Computed values

K4CdAs2 (R-3m), on the lattice of K4ZnAs2
functional: HSE06@PBE
calculated band gap: 1.36 eV

Na6AsBi (P-6m2)
functional: PET-MAD-S 1.6 (machine-learned potential)
volume: 27.7 Å³ per atom

YScTa2O8 (I-4)
functional: MACE-MPA-0 (machine-learned potential)
volume: 12.1 Å³ per atom

Ga2AlN3 (Cm), (100) plane strained biaxially by +4.5%
functional: DFT-PBEsol
calculated band gap: 1.82 eV
experimental value: Ga2AlN3 (alloy, P63mc): band gap = 4.09 eV (film, photoluminescence peak)

MoW (Cmmm)
functional: DFT-PBE
density: 14.57 g/cm³
mean distance to the nearest neighbour: 2.746 Å
lattice constant a: 3.167 Å
lattice constant b: 4.487 Å
lattice constant c: 4.488 Å
mean distance from the Mo site to its 8 nearest neighbours: 2.746 Å

MoSiC2 (P63mc)
functional: r2SCAN+D3(BJ)
remark: without LO-TO splitting
top optical phonon: 787 cm⁻¹

SrHfP2 (R-3m)
functional: revPBE
density of states within about 0.2 eV of the Fermi level: 0.132 states/eV per atom

InSe, isolated sheet, biaxially strained in plane by +0.75%
functional: MS2
hole mass (harmonic mean over directions): 4.126 m_e

Au2O3 (Fdd2)
functional: DFT-PBE
volume: 14.0 Å³ per atom
experimental value: volume = 12.95 Å³/atom (diffraction)

Sb2O2Te (R3m)
functional: MACE-MPA-0 (machine-learned potential)
remark: doubtful: it includes the strain energy of another functional's geometry
energy of formation: -0.63 eV per atom

TaWS2Se2 (P3m1), (0001) plane strained biaxially by -1.5%
functional: rVV10
volume: 20.2 Å³ per atom

Sr2HfPbO6 (Fm-3m)
functional: revPBE
mean electron mass: 0.31 electron masses